We ran DFT-PBEsol on CSiSnV (space group Pmm2) and found that its density of states within about 0.2 eV of the Fermi level is 0.761 states/eV per atom, its spin polarisation near the Fermi level is 61.92 % and its largest spin moment on one atom is 2.109 μB.

We ran DFT (LDA) on Hf3FeIr2 (space group P4/mmm) (-2.4% biaxial strain in the (001) plane) (remark: doubtful) and found that its density of states within about 0.2 eV of the Fermi level is 0.841 states/eV per atom.

We ran TASK on Fe4SiTi3 (space group Im-3m) and found that its density of states within about 0.2 eV of the Fermi level is 0.099 states/eV per atom.

We ran MS1 on AlSc2Se (space group R3m) and found that its density of states within about 0.2 eV of the Fermi level is 0.606 states/eV per atom and its mean Fermi velocity is 3.213 10⁵ m/s.

When NiP3Si2 (space group Imm2) (+3% [001] uniaxial strain) is calculated with DFT-r2SCAN, the density of states within about 0.2 eV of the Fermi level is 0.198 states/eV per atom, the energy relative to the unstrained cell is 6.542 meV/atom and the uniaxial stress, positive in tension is 4.267 GPa.

We ran PBEsol+SOC on Ga2Mn2Yb (space group I4/mmm) (remark: not the ground state; 4f moments left out) and found that its density of states within about 0.2 eV of the Fermi level is 0.835 states/eV per atom, its largest spin moment on one atom is 2.614 μB and its largest orbital moment on one atom, in size is 0.011 μB.

We ran MS0 on Au8Mo (space group I4/mmm) and found that its density of states within about 0.2 eV of the Fermi level is 0.656 states/eV per atom, its spin polarisation near the Fermi level is -2.07 % and its largest spin moment on one atom is 1.935 μB.

When FeGaSnZr6 (space group P-6) is calculated with mBEEF, the density of states within about 0.2 eV of the Fermi level is 1.080 states/eV per atom.

When ScPt5Sb (space group P4/mmm) (+3.6% uniaxial strain along [100]) is calculated with DFT-PBEsol, the density of states within about 0.2 eV of the Fermi level is 0.155 states/eV per atom, the energy relative to the unstrained cell is 11.28 meV/atom and the uniaxial stress, positive in tension is 6.017 GPa.

When CNVZr (space group R3m) (-0.5% [0001] uniaxial strain) is calculated with DFT-PBEsol, the density of states within about 0.2 eV of the Fermi level is 0.441 states/eV per atom, the mean Fermi velocity is 4.106 10⁵ m/s, the energy relative to the unstrained cell is 0.337 meV/atom and the uniaxial stress, positive in tension is -2.063 GPa.

We ran DFT-HSE06 on AuRu3Y2 (space group R-3m) and found that its density of states within about 0.2 eV of the Fermi level is 0.494 states/eV per atom.

We ran N12 on Au2PdSn4 (space group R-3m) (constrained to the PdAu2In4 lattice) and found that its density of states within about 0.2 eV of the Fermi level is 0.404 states/eV per atom.

We ran DFT-PBEsol on Ti6CoS2 (space group P-62m) (+1.8% shear strain between [0001] and [1-100]) and found that its density of states within about 0.2 eV of the Fermi level is 0.673 states/eV per atom, its energy relative to the unstrained cell is 1.407 meV/atom and its shear stress is 1.788 GPa.

When In2La (space group P6/mmm) (constrained to the GdIn2 lattice) is calculated with LDA (VWN), the density of states within about 0.2 eV of the Fermi level is 0.666 states/eV per atom and the mean Fermi velocity is 4.479 10⁵ m/s.

When Mn3Ni (space group Pm-3n) is calculated with TM, the density of states within about 0.2 eV of the Fermi level is 1.265 states/eV per atom.

When Au4Cu3Li (space group I4/mmm) is calculated with DFT-PBEsol, the density of states within about 0.2 eV of the Fermi level is 0.272 states/eV per atom.

When Ir3W2Zn (space group P4/mmm) is calculated with DFT (LDA), the density of states within about 0.2 eV of the Fermi level is 0.459 states/eV per atom.

We ran DFT-PBEsol on Ag8Li (space group P-3m1) (-0.75% [0001] uniaxial strain) and found that its density of states within about 0.2 eV of the Fermi level is 0.270 states/eV per atom, its energy relative to the unstrained cell is 0.372 meV/atom and its uniaxial stress, positive in tension is -0.955 GPa.

We ran LDA+SOC on Pd3Zr (space group Pm-3m) and found that its density of states within about 0.2 eV of the Fermi level is 0.431 states/eV per atom and its mean Fermi velocity is 2.400 10⁵ m/s.

We ran DFT (LDA) on Fe2Nb (space group Fd-3m) and found that its density of states within about 0.2 eV of the Fermi level is 1.638 states/eV per atom, its spin polarisation near the Fermi level is -8.94 % and its largest spin moment on one atom is 1.156 μB.

We ran r2SCAN+D3(BJ) on TaPtS2Te2 (space group P2/m) and found that its density of states within about 0.2 eV of the Fermi level is 0.599 states/eV per atom.

We ran DFT-r2SCAN on CuHf5Mn4 (space group P4/mmm) (-1.2% [110] uniaxial strain) and found that its density of states within about 0.2 eV of the Fermi level is 0.866 states/eV per atom, its spin polarisation near the Fermi level is -46.39 % and its largest spin moment on one atom is 1.413 μB.

When Al2FeMn3Zn2 (space group Fmmm) is calculated with LDA (VWN), the density of states within about 0.2 eV of the Fermi level is 0.624 states/eV per atom, the spin polarisation near the Fermi level is -36.19 % and the largest spin moment on one atom is 2.450 μB.

When Heusler AlMn2V (space group Fm-3m) is calculated with DFT (LDA), the density of states within about 0.2 eV of the Fermi level is 0.863 states/eV per atom, the mean Fermi velocity is 2.270 10⁵ m/s, the spin polarisation near the Fermi level is -53.89 % and the largest spin moment on one atom is 1.124 μB. As measured, AlMn2V (Fm-3m) has an ordered moment of 1.5 μB (for Mn, give or take 0.3, by neutron diffraction).